Simulation summary

compound	symmetry	experiment	functional	result
cubic LiLaS2	Fd-3m, No. 227	-	r2SCAN	volume per atom 23.8 Å³ per atom
monoclinic W2O3(BO3)2	Pc, No. 7	-	r2SCAN	theoretical minimum direct band gap 3.10 eV
orthorhombic TiPO3N	Ama2, No. 40	-	the Bethe-Salpeter equation (on r2SCAN's bands)	Eb^BSE (lowest singlet exciton) 0.687 eV; energy of the first bright exciton relative to the lowest singlet exciton 392 meV; total oscillator strength per unit volume of the lowest-energy bright exciton 0.99 per nm³; singlet–triplet energy gap ΔEST 87.9 meV
monoclinic NaScAs2O7	C2, No. 5	-	r2SCAN	electron effective mass m* 0.57 m_e
orthorhombic KLiCuF5	Amm2, No. 38	-	r2SCAN	volume per atom 12.2 Å³ per atom
rhombohedral Na3NbSeS3	R3m, No. 160	-	HSE06	theoretical E_gap 2.58 eV
Bi2SI	R-3m	-	r2SCAN+rVV10	heat of formation -0.32 eV per atom
Cs2Cu5Se4	Cmcm	-	r2SCAN+rVV10	theoretical density 5.98 g cm⁻³; E_hull (compound itself excluded from the hull) 17 meV atom⁻¹; cohesive energy 3.59 eV per atom; electronic density of states at the Fermi level N(EF) 0.39 per eV per atom
tetragonal ThIrSi3	I4mm, No. 107	-	r2SCAN+rVV10	heat of formation -0.86 eV per atom
TaOI2	C2/m	volume = 26.61 Å³/atom (293 K, diffraction)	r2SCAN+D4	volume per atom 27.4 Å³ per atom
tetragonal Pd4Be3Al	P4/mmm, No. 123	-	r2SCAN	heat of formation -0.64 eV per atom
cubic Cs2NiH6	Fm-3m, No. 225	-	HSE06	theoretical minimum direct band gap 4.46 eV
Cs2AgCoF6	Fm-3m	-	r2SCAN+rVV10	net magnetization 0.00 μB per atom
Hg3BClF3	Cm	-	r2SCAN+rVV10, from the optical spectrum	free-carrier plasma energy 4.39 eV
NaAg2SbCl6	R-3	-	r2SCAN+rVV10	volume per atom 25.1 Å³ per atom
orthorhombic NbO2I	Pnma, No. 62	-	r2SCAN+rVV10	conduction-band density of states effective mass 1.02 m_e; effective electron mass mn* in the direction of lowest mass 0.45 m_e; heaviest principal electron mass 3.74 m_e; vertical energy gap from the conduction band edge to the next band up 0.08 eV; valence-band DOS effective mass 1.89 m_e; effective hole mass mh* along the direction of smallest mass 0.45 m_e
cubic Li2RhSi	F-43m, No. 216	-	linear response in PBEsol	electron-phonon coupling constant λ 0.43
tetragonal LuBiSe	P4/nmm, No. 129	-	r2SCAN+rVV10	heat of formation -1.21 eV per atom
cubic Li2NiGa	F-43m, No. 216	-	phonons alone in PBEsol, at 300 K	electron mean free path λ (300 K) 10.3 nm
MgPtH	P4/mmm	-	PBEsol	theoretical density 10.64 g cm⁻³; electronic density of states at the Fermi level N(EF) 0.22 per eV per atom
K2NaLi(SO4)2	P3	-	r2SCAN	net magnetization 0.00 μB per atom
tetragonal Sr2Pd	I4/mmm, No. 139	-	r2SCAN	electrical resistivity at 300 K 19.5 μΩ cm
rhombohedral CeNi2Si	R-3m, No. 166	-	r2SCAN	theoretical E_gap 0.00 eV
monoclinic In3AsSe3	Cm, No. 8	-	r2SCAN	electronic dielectric permittivity εel (r2SCAN meta-GGA) 8.29